Bi$_3$InTa$_4$O$_{16}$ (P1, no. 1) was studied in r2SCAN+rVV10, where its volume equals 13 Å^3/atom.

La$_4$PtO$_8$ (C2/m, no. 12) was studied in r2SCAN+U+rVV10, where its volume equals 15 Å^3/atom.

Ag$_2$In$_2$SeS$_3$ (C2, no. 5) was studied in r2SCAN+rVV10, where its volume equals 25 Å^3/atom.

Mn$_{31}$TcN$_{32}$ (I4/mmm, no. 139) was studied in DFT (r2SCAN), where its volume equals 9 Å^3/atom.

Within DFT (r2SCAN), yttrium orthosilicate (C2/c, no. 15) is found to have a volume of 14 Å^3/atom.

Within r2SCANh, Sc$_4$C$_3$ (I-43d, no. 220) is found to have a volume of 13 Å^3/atom.

SrY2O4 (Fd-3m) (no spin) was studied in r2SCAN+rVV10, where its volume equals 17 Å^3/atom. Measurements on SrY2O4 (Pnma) find a volume of 14.58 Å³/atom (diffraction).

YAg$_2$Ga$_2$Al$_7$S$_{16}$ (C2, no. 5) was studied in hybrid DFT (HSE06), where its volume equals 23 Å^3/atom.

Within DFT (r2SCAN), Rh$_{10}$GeAs$_4$ (R-3m, no. 166) is found to have a volume of 15 Å^3/atom.

Zr$_3$Rh (I-42m, no. 121) (non-spin-polarized) was studied in DFT (r2SCAN), where its volume equals 21 Å^3/atom.

Within DFT (r2SCAN), Mg$_2$Ti$_3$O$_8$ (P6$_3$mc, no. 186) is found to have a volume of 11 Å^3/atom.

Fe$_2$Si$_3$ (P-3m1, no. 164) was studied in DFT (r2SCAN), where its volume equals 12 Å^3/atom.